Calculated properties

Formula & Symmetry & System & Functional & Volume [Å³/atom] & measured \\
\hline
ZnMoN2 & P63/mmc & +1.5% biaxial strain in the (10-10) plane & DFT-HSE06 & 10 & - \\
N4Nb2TaV & Pmm2 & - & DFT-HSE06 & 10 & - \\
LaRu2Sb2 & I4/mmm & - & MS-PBEl & 22 & - \\
delta′-NTi2 & I41/amd & - & DFT (LDA) & 12 & volume 12.58 Å³/atom (diffraction) \\